First-principles data

With r2SCAN, we obtain for La4Pt6O19 (space group I23, No. 197) a volume per atom of 13 Å3/atom. With r2SCAN, we obtain for KAgB2Cl8 (space group R-3, No. 148) a volume per atom of 23 Å3/atom. With r2SCAN, we obtain for YMg4Cu2 (space group Cmmm, No. 65) a volume per atom of 20 Å3/atom. With r²SCAN+rVV10, we obtain for K2ErPuTe4 (space group P2/m) a volume per atom of 35 Å3/atom. With r²SCAN+rVV10, we obtain for Tl2PtBr2Cl2 (space group Pmm2, No. 25) a volume per atom of 31 Å3/atom. With r²SCAN+rVV10, we obtain for TiBr4 (space group P21/c) a volume per atom of 34 Å3/atom. Experiment gives TiBr4 (Pa-3) a volume of 35.67 Å³/atom (diffraction). Calculations on Nd3Au6Sn5 (space group Pmmn, No. 59) with r2SCAN yield a volume per atom of 23 Å3/atom. Calculations on NiVSe2 (space group P21/m, No. 11) with r2SCAN yield a volume per atom of 18 Å3/atom. Calculations on Ca6RhGa2 (space group P-62m, No. 189) with r2SCAN yield a volume per atom of 28 Å3/atom. Calculations on Li2Lu3Ge3 (space group Cmcm, No. 63) with r2SCAN yield a volume per atom of 20 Å3/atom. In the lab, Li2Lu3Ge3 (Cmcm) shows a volume of 18.21 Å³/atom (diffraction). Calculations on K2BrCl (space group R-3m, No. 166) with r²SCAN+rVV10 yield a volume per atom of 33 Å3/atom. With r²SCAN+rVV10, we obtain for LaAsSe (space group I4/mmm, No. 139) a volume per atom of 25 Å3/atom. Calculations on Y2Pt9Ga (space group P4/mmm, No. 123) with r2SCAN yield a volume per atom of 16 Å3/atom. Calculations on Ba2LaAg3O6 (space group P4/mmm, No. 123) with r2SCAN yield a volume per atom of 18 Å3/atom. With r²SCAN+U+rVV10, we obtain for CrUBr6 (space group C2/m) a volume per atom of 32 Å3/atom. Calculations on Cs3HoY2S6 (space group C2/m, No. 12) with r²SCAN+rVV10 yield a volume per atom of 29 Å3/atom.